First-principles data

Task: estimate the HSE06 result for NiHfS2Br2 (R-3m).
Answer: computed band-gap energy 2.12 eV

Task: estimate the HSE06 result for Sc2CBr2 (P-3m1).
Answer: computed band-gap energy 1.49 eV

Task: estimate the HSE06 with spin-orbit coupling result for ZnAl₂SiP₄ (#111).
Answer: computed band-gap energy 1.84 eV

Q: What does r²SCAN give for CuZn(CN)₃ (#46)?
A: The computed band-gap energy is 3.79 eV.

Task: estimate the HSE06 result for AgAl₂PSe₂ (#119).
Answer: computed band-gap energy 2.23 eV

Task: estimate the HSE06 result for ReAlSi (#72).
Answer: computed band-gap energy 0.94 eV

Task: estimate the HSE06 result for cesium antimony bromide (#164).
Answer: computed band-gap energy 2.38 eV
Measurements on it find an optical gap of 2.3 eV (powder).

Task: estimate the HSE06 result for KH₂ClF₆ (#2).
Answer: computed band-gap energy 5.62 eV